DFT-PBE predicts that CuPd5P2As2 [Fmm2] has a formation energy of -0.13 eV per atom.
RPBE gives Al2PAs [R3m] (remark: doubtful: it includes the strain energy of another functional's geometry) a formation energy of -0.54 eV per atom.
DFT-PBEsol predicts that the (110) facet of ordered Hf0.5Zr0.5O2 [I4_1/a] (5.4 Å thick film) has an electron affinity (EA) of 2.43 eV.
DFT (LDA) predicts that neutral antisite Mg on the Mo sublattice in tetragonal Sr2MgMoO6 (40-atom supercell) has a total spin moment ms of the cell of 0.000 μB and a largest local magnetic moment (spin contribution) of 0.001 μB.
DFT-PBE gives substitutional Cd on the Al site (site 1 of 2) in Ga2AlSb3 [P3m1] (substitution level 1/6) a substitutional energy of 0.60 eV.
DFT-PBE predicts that the (110) facet of B2 PtAl [Pm-3m] (8.7 Å thick film) has a density of states within about 0.2 eV of the Fermi energy of 0.370 states/eV per atom.
DFT-PBEsol predicts that substitutional La on the Y site in Be2YTaSi2 [P-3m1] (substitution level 1/4) has a unit cell dimension a of 3.720 angstrom, a c of 7.434 angstrom, an average distance from the impurity site to the 12 nearest atoms of 3.008 angstrom and a per-atom volume change ΔV/V0 of 2.349 %.
DFT (r2SCAN) gives the neutral O vacancy (site 1 of 2) in ordered Hf0.5Zr0.5GeO4 [I-4] (24-atom supercell, elemental reference states) (remark: doubtful: it includes the strain energy of another functional's geometry) a defect formation enthalpy ΔHf of 4.30 eV.
DFT-PBEsol gives the (001) facet of rock-salt HfC [Fm-3m] (18.6 Å thick film) a density of states within about 0.2 eV of the Fermi energy of 0.129 states/eV per atom.
PBE+D3(BJ) predicts that a nanosheet of InTe [P6_3/mmc] (1 ML) has an electron affinity (EA) of 3.86 eV.
hybrid DFT (HSE06) gives the (100) facet of In3PAsSb [Imm2] (6.5 Å thick film) a calculated Eg (direct) of 1.258 eV.
DFT (LDA) gives the (10-10) facet of AlVC2 [P6_3mc] (5.7 Å thick film) an ionization energy of 5.45 eV.
DFT-PBEsol predicts that Li2MgBi [P4/mmm] has a bulk modulus K of 34 GPa.
HSE06@PBE gives the (100) facet of ordered CdS0.5Se0.5 [Pmn2_1] (8.4 Å thick film) a calculated E_gap of 2.32 eV.
DFT (LDA) gives a sheet of NbSe2 [P63/mmc] (2 layers) an E_vac − EF of 5.84 eV. As measured, NbSe2 (P63/mmc) has a work function of 5.9 eV.
r2SCAN+rVV10 predicts that the (001) surface of FeRu [Fd-3m] (3.7 Å film) (remark: not the ground state; doubtful: it includes the strain energy of another functional's geometry) has an E_surf of 2.87 J/m2.
DFT-PBE gives the neutral Ge vacancy (site 1 of 6) in SnSi5Ge6 [Pm] (24-atom supercell, elemental reference states) a defect formation enthalpy ΔHf of 2.94 eV.
hybrid DFT (HSE06) predicts that a (110)-oriented film of InAs (thickness ≈ 11 Å, Sb substituted for the outermost As) has an electron affinity (EA) of 3.82 eV.
DFT (r2SCAN) gives the (010) facet of α-PbF2 (7.7 Å thick film) a mean nearest-neighbour distance of 2.339 angstrom, an extent of the slab's atomic coordinates along the surface normal of 6.130 angstrom and a min. internuclear distance of 2.274 angstrom.
AM05 predicts that Ni4GeSi3 [R3] has a calculated E_gap of 0.00 eV.
DFT (LDA) predicts that the (11-20) facet of TiMoN2 [P-6m2] (5.7 Å thick film) has an E_surf of 2.73 J/m2.
DFT (LDA) gives ordered Hf0.5Zr0.5Si0.5Ge0.5O4 [I-4m2] a bulk modulus K of 233 GPa.
DFT-PBE gives the (010) facet of ordered Zr0.5Ti0.5Si2 [P2_1/m] (5.4 Å thick film) an E_vac − EF of 4.30 eV.
r2SCAN+rVV10 gives a nanosheet of ordered Sn0.25Ge0.75I2 [R-3m] (3 monolayers) an ionization energy of 5.90 eV.